First-principles data

CsSc(SeO3)2 in Pnma by r²SCAN+rVV10 -> cohesive energy 4.69 eV per atom
barium vanadium oxide Ba$_3$V$_4$O$_{13}$ in C2/c by HSE06 -> formation energy -2.8 eV/atom
sodium indium oxide NaInO$_2$ in R$\bar{3}$m by HSE06 -> calculated band gap 3.6 eV; vs measured: band gap = 3.9 eV (rhombohedral delafossite, powder, diffuse reflectance spectroscopy)
A15 V$_3$Ga in Pm$\bar{3}$n by PBE0 -> lattice constant a 4.896 Å; vs measured: a = 4.816 Å (A15)
orthorhombic Sb$_2$Se$_3$ in Pnma by PBEsol -> highest phonon at Γ with LO-TO splitting 216 cm⁻¹
zincblende InP in F$\bar{4}$3m by PBEsol -> elastic constant C33 94.6 GPa, elastic constant C44 43.1 GPa, elastic constant C66 43.1 GPa; vs measured: C44 = 46 GPa (single crystal, 298 K)
chalcopyrite CdSnP2 in I-42d, on the r2SCAN+rVV10 structure by HSE06 with spin-orbit coupling -> calculated band gap 1.2 eV; vs measured: band gap = 1.16 eV (300 K, reflectance spectra)
Bi$_3$(TeO$_6$)(BO$_3$) in P6$_3$ by BLYP -> volume 15 Å³/atom; vs measured: volume = 13.97 Å³/atom (293 K, diffraction)
CeNi$_2$Al$_3$ intermetallic in P6/mmm by AM05 -> formation energy -0.6 eV/atom
hP12-WB$_2$ by RPBE -> lattice constant a 3.032 Å, lattice constant c 14.111 Å; vs measured: a = 2.986, c = 13.887 Å (polycrystal, Guinier X-ray powder diffraction)
LiClO$_4$ in Pnma by optB86b-vdW -> formation energy -0.7 eV/atom; vs measured: formation enthalpy = -381 kJ/mol (298.15 K)
C15 YAl$_2$ by vdW-DF3-opt2 -> volume 20 Å³/atom
lutetium silicide Lu$_5$Si$_3$ in P6$_3$/mcm by r²SCAN+D4 -> volume 22 Å³/atom; vs measured: volume = 22.35 Å³/atom (diffraction)
hexagonal YAlO$_3$ by r²SCANh -> formation energy -3.5 eV/atom; vs measured: YAlO3 (perovskite, Pnma): formation enthalpy = -1813.4 kJ/mol (298 K)
Ba2YInTe5 in Cmc21 by HSEsol -> calculated least direct gap 1.38 eV; vs measured: band gap = 1.36 eV (powder, diffuse reflectance)
alpha-Mg$_3$Bi$_2$ by SCAN -> volume 28 Å³/atom
zircon-type GdVO$_4$ by rVV10 -> formation energy -3.2 eV/atom
tetragonal BiOI in P4/nmm by PBEsol -> volume 25 Å³/atom; vs measured: volume = 24.16 Å³/atom (diffraction)
zincblende ZnTe by PBEsol -> lattice constant a 6.070 Å; vs measured: a = 6.088 Å
cubic perovskite RbCoF$_3$ by optB86b-vdW (remark: the highest polar mode's) -> TO phonon at Γ 369 cm⁻¹
CsBiGeS$_4$ in P2$_1$/c by optB86b-vdW -> calculated least direct gap 1.85 eV
cesium palladium selenide Cs$_2$PdSe$_8$ in I4$_1$/acd by r²SCAN+D3 -> lattice constant a 15.048 Å, lattice constant c 12.881 Å
AlB2-type MgB$_2$ by PBE+D3 -> lattice constant a 3.047 Å, lattice constant c 3.469 Å; vs measured: a = 3.086, c = 3.524 Å (hexagonal)
Mg$_2$Pb intermetallic in Fm$\bar{3}$m by HSE06 -> Debye temperature 268 K; vs measured: Debye temperature = 275 K (from elastic constants, from measured elastic constants)
monoclinic KYbW$_2$O$_8$ by revPBE+D3 -> spin moment of Yb 0.84 μB
delafossite AgInO$_2$ in R$\bar{3}$m, on the r2SCAN structure by an optimally tuned hybrid with spin-orbit coupling -> calculated least direct gap 3.45 eV; vs measured: smallest direct gap = 3.0 eV (3-layer polytype, powder, diffuse reflectance)
lanthanum vanadium oxide LaVO$_4$ in P2$_1$/c by SCAN -> lattice constant a 6.709 Å, lattice constant b 7.272 Å, lattice constant c 8.374 Å, cell angle β 125.70 degrees; vs measured: b = 7.281, c = 6.722 Å (monoclinic (monazite type), powder, P21/n setting, XRD reference data, on the paper's own axes)
strontium bismuth oxide Sr$_2$Bi$_2$O$_5$ in Pnma by PBE0 -> volume 19 Å³/atom
antifluorite Be$_2$B in Fm$\bar{3}$m by r2SCAN -> elastic constant C44 142 GPa, elastic constant C66 142 GPa
alpha-alane (AlH$_3$) by revTPSS -> volume 8 Å³/atom; vs measured: AlH3 (Pnnm): volume = 9.52 Å³/atom (293 K, diffraction)
CoP in Pnma by B3LYP -> spin moment of Co 0.36 μB
barium mercury selenide BaHgSe$_2$ in Pmc2$_1$ by LAK -> volume 33 Å³/atom; vs measured: volume = 30.76 Å³/atom (153 K, diffraction)